With HISS, we obtain for FeV5 in Cmmm, orthorhombic a mean atomic volume of 12.3 Å³ per atom.

With TPSS, we obtain for MgAs4 in P21/c, monoclinic a mean atomic volume of 23.7 Å³ per atom. Measurements on MgAs4 (P41212) find a volume of 22.91 Å³/atom (diffraction).

Calculations on Ga2Zr4CN in P-3m1, trigonal with PET-MAD-S 1.6 (machine-learned potential) yield a mean atomic volume of 16.6 Å³ per atom.

With HSE12s+SOC, we obtain for CuIr2Ba in R3m, rhombohedral (biaxially strained by -1.2% in the (0001) plane) a mean atomic volume of 22.1 Å³ per atom.